Computed values

- tetragonal Ba₄In₂Te₂Se₅ [P4/mbm]: derived from AMSET without the carriers' screening of phonons (r2SCAN's bands fitted to HSE06's, with spin-orbit coupling), and from the phonons' Boltzmann equation (r2SCAN+rVV10) dimensionless figure of merit at 900 K, optimized over hole concentration, with the phonon thermal conductivity scaled from 300 K 0.5
- hexagonal WMoSe₂S₂ [P6̄m2]: G0W0 with spin-orbit coupling theoretical band-gap energy 1.22 eV [measured: WMoSe2S2 (alloy, P63/mmc): optical gap = 1.74 eV (nanostructure, UV-Vis absorbance)]
- Ti6Ru5OsP6 [Amm2], (111) surface: r2SCAN+rVV10 γ_surf 2.17 J/m^2
- monoclinic ordered CdSb₀.₅As₀.₅ [P2₁/c], temperature: 300: r2SCAN+rVV10 phonon thermal conductivity along the c axis at room temperature from r2SCAN Boltzmann transport calculations 0.80 W/mK
- tetragonal Al₄Zr₃O₁₂ [P4/nbm]: DFT-r2SCAN heat of formation -3.42 eV/atom
- monoclinic SnWO₄ [P2/c]: r2SCAN+U theoretical Kane energy parameter of the lowest vertical band-to-band transition 0.80 eV, theoretical offset of the absorption edge above E_g 0.06 eV, optical anisotropy Δn (589 nm) 0.326, refractive index at 589 nm 2.46
- orthorhombic Hf₃C₂N [Immm], spin-orbit: if heavy: the Boltzmann equation for a metal (r2SCAN, scaled by Ziman's formula, with PBEsol's spin-orbit correction) ρ_ph(77 K) from Ziman's formula (r2SCAN, with any SOC correction) 1.08 micro-ohm cm
- cubic Sr₈Al₄TaNb₃O₂₄ [Pm3̄m]: DFT-HSE06 heat of formation -3.12 eV/atom
- tetragonal RuInGa₂ [P4₂/mnm]: r2SCAN+rVV10 volume per atom 18.7 Å³/atom
- AlGe [Pbca], temperature: 300: Boltzmann equation in PET-MAD, on a structure that the potential relaxed and DFT didn't κ_C/(κ_P + κ_C) at room temperature (phonon BTE, ML potential) 2.49 %, fraction of the scattering of heat-carrying phonons arising from four-phonon (4ph) processes at room temperature in a Boltzmann transport calculation with a machine learning interatomic potential (MLIP) 7.0 %, κ-weighted median phonon MFP (MLIP, BTE, 300 K) 104.7 nm, κ_ph(300 K) along a from Boltzmann transport with a machine-learned force field 7.07 W/mK, MLIP-BTE κ_l ∥ b at room temperature 7.37 W/mK, κ_L along c at room temperature (MLIP-BTE) 5.43 W/mK
- Lu2CrTh3O12 [Cmmm]: DFT-r2SCAN volume per atom 13.7 Å³/atom
- monoclinic Cs₄Ba₃Bi(CO₃)₄SeF₃ [Pm]: r2SCAN with spin-orbit coupling r2SCAN spin splitting at the valence band maximum 115 meV, linear-in-k spin-splitting parameter of the valence band edge from r²SCAN 3.30 eV Å, Rashba contribution to the spin texture at the valence band edge (r2SCAN) 49 %, r2SCAN share of the spin texture along one axis near the VBM 100 %, overall proportion of VBM spin polarization along one axis from r2SCAN 100 %